Computed values

formula  space group  system  functional  result  measured
Ge$_{3}$Si$_{2}$C  P3m1  -  PBEsol  length of lattice vector a 3.715 Å; unit cell dimension c 9.147 Å  -
ordered In$_{0.75}$Ga$_{0.25}$Se$_{0.5}$S$_{0.5}$  P3m1  point defect Cd$_{\mathrm{In}}$ (site 1 of 3), 1-in-12 doping, with -3% equibiaxial strain parallel to (0001)  PBE+D3(BJ)  length of lattice vector a 3.768 Å; unit cell dimension c 16.33 Å; avg. dopant–NN distance (4 neighbors) 2.578 Å; change in average atomic volume -2.004 %  -
CoAl  -  (110) film, about 8 Å thick  PBE  length of lattice vector a 2.851 Å; b lattice parameter 4.032 Å; average nearest-neighbor distance 2.437 Å; distance between the outermost atomic planes 6.237 Å  -
RuNbO4  Cmmm  N substituting for O (next to 2 Nb and 1 Ru), 1 in 16  PBEsol  length of lattice vector a 6.501 Å; b lattice parameter 6.594 Å; unit cell dimension c 3.094 Å; avg. dopant–NN distance (3 neighbors) 1.948 Å; change in average atomic volume 0.154 %  -
Ga$_{4}$NAs$_{2}$Sb  Pmm2  -  r²SCAN  length of lattice vector a 3.887 Å; b lattice parameter 7.886 Å; unit cell dimension c 5.391 Å  -
Si$_{3}$Ge$_{2}$Sn  P3m1  -  PBEsol  length of lattice vector a 4.021 Å; unit cell dimension c 9.912 Å; crystallographic density D$_{x}$ 4.166 g/cm3; average nearest-neighbor distance 2.430 Å; shortest distance between non-H atoms 2.355 Å  -
MoP  P3m1  Te substituting for P, 1 in 18  PBE  length of lattice vector a 3.268 Å; unit cell dimension c 3.212 Å; avg. dopant–NN distance (6 neighbors) 2.609 Å; change in average atomic volume 2.211 %  -
CdAl2Se4  Fd-3m  -  PBEsol  length of lattice vector a 10.82 Å  a = 10.77 Å (spinel, high-pressure phase, made at 4.5 GPa and 400 C)
ordered Mg$_{0.25}$Zn$_{0.75}$O  P3m1  point defect Y$_{\mathrm{Mg}}$, sublattice concentration 1/4  r²SCAN  length of lattice vector a 3.315 Å; unit cell dimension c 10.35 Å; avg. dopant–NN distance (4 neighbors) 2.126 Å; change in average atomic volume 3.793 %  -
ordered In$_{0.5}$GaAl$_{0.5}$O$_{3}$  R3  -  PBEsol  length of lattice vector a 5.078 Å; unit cell dimension c 13.64 Å  -
HgIn  R-3m  -  PBE  length of lattice vector a 3.710 Å; unit cell dimension c 13.60 Å; crystallographic density D$_{x}$ 9.691 g/cm3; average nearest-neighbor distance 3.119 Å; shortest interatomic contact 3.119 Å  a = 3.572, c = 13.168 Å (diffraction)
molybdenum tetraboride  Immm  -  PBEsol  length of lattice vector a 2.939 Å; b lattice parameter 4.950 Å; unit cell dimension c 5.755 Å; crystallographic density D$_{x}$ 5.522 g/cm3; average nearest-neighbor distance 1.859 Å; shortest interatomic contact 1.774 Å  MoB4 (hexagonal): density = 6.18 g/cm³ (theoretical density from lattice)
H$_{2}$Cd$_{2}$O$_{2}$BrCl  P3m1  -  PBEsol  length of lattice vector a 3.697 Å; unit cell dimension c 10.40 Å  -
MgRbBO$_{3}$  P6$_{3}$/mmc  -  r²SCAN  length of lattice vector a 5.333 Å; unit cell dimension c 5.655 Å  -
ordered In$_{0.5}$Ga$_{0.5}$Sb  C2  point defect Se$_{\mathrm{Sb}}$ (site 1 of 6), 5.56% Se-doped  PBEsol  length of lattice vector a 14.08 Å; b lattice parameter 6.318 Å; unit cell dimension c 8.930 Å; avg. dopant–NN distance (4 neighbors) 2.696 Å; change in average atomic volume -0.069 %  -
CsCl-type CoSi  Pm-3m  -  PBEsol  length of lattice vector a 2.753 Å; crystallographic density D$_{x}$ 6.927 g/cm3; average nearest-neighbor distance 2.384 Å; avg. distance from Si to its 8 NNs 2.384 Å  CoSi (P213): density = 6.582 g/cm³ (X-ray)
Rb2PtCl4  P4/mmm  -  PBEsol  length of lattice vector a 7.097 Å; unit cell dimension c 4.386 Å; crystallographic density D$_{x}$ 3.817 g/cm3; average nearest-neighbor distance 2.594 Å; avg. distance from Pt to its 4 NNs 2.296 Å  -
HgZn3S2Se2  Cm  Al substituting for Zn (next to 2 S and 2 Se), 8.33% Al  PBE  length of lattice vector a 13.41 Å; b lattice parameter 4.049 Å; unit cell dimension c 7.071 Å; avg. dopant–NN distance (4 neighbors) 2.360 Å; change in average atomic volume 1.146 %  -
cerium hexaboride  Pm-3m  point defect La$_{\mathrm{Ce}}$, sublattice concentration 1/4  PBE  length of lattice vector a 4.126 Å; avg. dopant–NN distance (24 neighbors) 3.034 Å; change in average atomic volume 0.731 %  -
In$_{2}$MnO$_{4}$  I4$_{1}$/amd  -  r²SCAN  length of lattice vector a 6.386 Å; unit cell dimension c 9.031 Å  -
ZnI$_{2}$O$_{6}$  P3  -  PBE+D3(BJ)  length of lattice vector a 5.604 Å; crystallographic density D$_{x}$ 5.361 g/cm3  ZnI2O6 (phase not stated): density = 5.063 g/cm³ (278 K)
2H-TaS2  P63/mmc  -  PBE+D3(BJ)  length of lattice vector a 3.300 Å; unit cell dimension c 11.74 Å; crystallographic density D$_{x}$ 7.351 g/cm3; average nearest-neighbor distance 2.467 Å; mean interlayer distance 5.870 Å  a = 3.314 Å (hexagonal), density = 6.86 g/cm³ (hexagonal)
TiTaO4  I41md  Mn substituting for Ti, 25% Mn  PBE  length of lattice vector a 6.726 Å; unit cell dimension c 6.120 Å; avg. dopant–NN distance (6 neighbors) 2.119 Å; change in average atomic volume 0.488 %  -
cupric oxide  P4$_{2}$/mmc  -  PBE  length of lattice vector a 2.948 Å; unit cell dimension c 5.160 Å; crystallographic density D$_{x}$ 5.890 g/cm3; average nearest-neighbor distance 1.959 Å; shortest interatomic contact 1.959 Å  CuO (tenorite, C2/c): density = 6450 kg/m³